Computed values

1. InMnVF6 (#149), neutral O at an interstitial site, calculated in a cell of 27 atoms: r2SCAN computed largest energy gap near the Fermi level 0.473 eV, computed ε(lowest unoccupied) − ε(highest occupied) 0.021 eV
2. LuScTa2O8 (#3), neutral vacant Ta site (site 1 of 2), calculated in a cell of 24 atoms: PBEsol computed largest energy gap near the Fermi level 2.572 eV, computed ε(lowest unoccupied) − ε(highest occupied) 0.300 eV
3. P4N3Cl11 (#146), substitutional S impurity at the N site, site fraction 1/6: BEEF-vdW computed largest energy gap near the Fermi level 1.794 eV, computed ε(lowest unoccupied) − ε(highest occupied) 0.646 eV
4. Mg2CdZn2O5 (#44): evGW0@PBEsol computed largest energy gap near the Fermi level 2.258 eV, computed ε(lowest unoccupied) − ε(highest occupied) 2.258 eV
5. Cu3N (#221): SCAN+rVV10 computed largest energy gap near the Fermi level 0.257 eV, computed ε(lowest unoccupied) − ε(highest occupied) 0.257 eV; vs lab value: band gap = 1.75 eV
6. BaIn2Ir4Sn4 (I-42m), Ga substituting for Sn, 1 in 12: HSE06 computed largest energy gap near the Fermi level 0.319 eV, computed ε(lowest unoccupied) − ε(highest occupied) 0.000 eV
7. La3YO6 (#148), substitutional Pb impurity at the Y site (site 1 of 2), site fraction 1/4: HSE06 computed largest energy gap near the Fermi level 2.171 eV, computed ε(lowest unoccupied) − ε(highest occupied) 1.117 eV, total magnetization of the cell 1 μB, max. atomic spin moment ms 0.223 μB
8. Ac2MnO2Se2 (#2), neutral O self-interstitial, calculated in a cell of 28 atoms: HSE06 computed largest energy gap near the Fermi level 2.717 eV, computed ε(lowest unoccupied) − ε(highest occupied) 2.717 eV, total magnetization of the cell 0.000 μB, max. atomic spin moment ms 4.231 μB
9. NaBa3RuO6 (#167): r2SCAN (remark: not the ground state) computed largest energy gap near the Fermi level 1.209 eV, computed ε(lowest unoccupied) − ε(highest occupied) 1.209 eV
10. tetragonal LaVO4 (#141), substitutional Ru impurity at the vanadium site, site fraction 1/6: r2SCAN computed largest energy gap near the Fermi level 1.591 eV, computed ε(lowest unoccupied) − ε(highest occupied) 0.479 eV; vs lab value: undoped LaVO4 (monoclinic monazite, P21/c): band gap = 3.4 eV (powder, 300 K, diffuse reflectance)
11. ZrS3 (#11): HSE06+D3(BJ) computed largest energy gap near the Fermi level 1.881 eV, computed ε(lowest unoccupied) − ε(highest occupied) 1.881 eV; vs lab value: optical gap = 2.08 eV (ZrSe3 type, single crystal, indirect exciton gap, E perpendicular to b, optical absorption)
12. ScInAl6N8 (#156), neutral vacant Al site (site 3 of 6), calculated in a cell of 48 atoms: N12-SX computed largest energy gap near the Fermi level 0.771 eV, computed ε(lowest unoccupied) − ε(highest occupied) 0.467 eV, total magnetization of the cell 3 μB, max. atomic spin moment ms 0.528 μB
13. In8P6AsSb (Amm2): DD-RSH-CAM computed largest energy gap near the Fermi level 0.646 eV, computed ε(lowest unoccupied) − ε(highest occupied) 0.646 eV
14. In7GaP6As2 (Pm), neutral As-on-P antisite (site 1 of 6), 32-atom cell: PBEsol computed largest energy gap near the Fermi level 0.297 eV, computed ε(lowest unoccupied) − ε(highest occupied) 0.297 eV
15. B-Ta2O5 (#15), substitutional Ir impurity at the Ta site, 12.5% Ir doping: r2SCAN computed largest energy gap near the Fermi level 1.576 eV, computed ε(lowest unoccupied) − ε(highest occupied) 0.344 eV; vs lab value: undoped Ta2O5 (phase not stated): band gap = 4.2 eV (300 K)
16. double perovskite MgLa2GeO6, substitutional Sr impurity at the La site, site fraction 1/6: r2SCAN+D3(BJ) (remark: doubtful: the cells may be in different spin or electronic states, so their differences needn't come from the stated change) computed largest energy gap near the Fermi level 4.955 eV
17. Bi2OS2 (#36), neutral vacant Bi site (4-fold site), calculated in a cell of 30 atoms: mBEEF computed largest energy gap near the Fermi level 1.694 eV, computed ε(lowest unoccupied) − ε(highest occupied) 0.000 eV; vs lab value: Bi2OS2 (P4/nmm): optical gap = 0.99 eV (from a Tauc plot that assumes a direct transition, at an unstated temperature, by diffuse reflectance, on a powder)
18. Ga2AlN3 (C2221), neutral Ga-on-Al antisite, 48-atom cell: GW (G0W0@r2SCAN) computed largest energy gap near the Fermi level 3.773 eV, computed ε(lowest unoccupied) − ε(highest occupied) 3.773 eV; vs lab value: Ga2AlN3 (alloy, P63mc): band gap = 4.09 eV (film, photoluminescence peak)
19. In7GaP7As (Pm): r2SCAN computed largest energy gap near the Fermi level 0.901 eV, computed ε(lowest unoccupied) − ε(highest occupied) 0.901 eV
20. CuSO4, sheet: HSE06 (remark: doubtful) computed largest energy gap near the Fermi level 3.510 eV
21. MgY2ZrO6 (P21/c), neutral O vacancy (site 2 of 3), 40-atom cell: DD-RSH-CAM computed largest energy gap near the Fermi level 4.136 eV, computed ε(lowest unoccupied) − ε(highest occupied) 3.151 eV
22. K3Ta2BiO9 (P-3m1), Hf substituting for Ta, 1 in 4: HSE06 computed largest energy gap near the Fermi level 2.817 eV, computed ε(lowest unoccupied) − ε(highest occupied) 0.000 eV, max. atomic spin moment ms 0.157 μB
23. Ba2InGaO5 (#46), substitutional Cd impurity at the Ga site, site fraction 1/4: DD-RSH-CAM (remark: doubtful: the cells may be in different spin or electronic states, so their differences needn't come from the stated change) computed largest energy gap near the Fermi level 2.821 eV, computed ε(lowest unoccupied) − ε(highest occupied) 0.932 eV, total magnetization of the cell 1 μB, max. atomic spin moment ms 0.404 μB
24. MgZnSn2As4 (#82), substitutional S impurity at the As site, site fraction 1/16: r2SCAN computed largest energy gap near the Fermi level 0.455 eV, computed ε(lowest unoccupied) − ε(highest occupied) 0.000 eV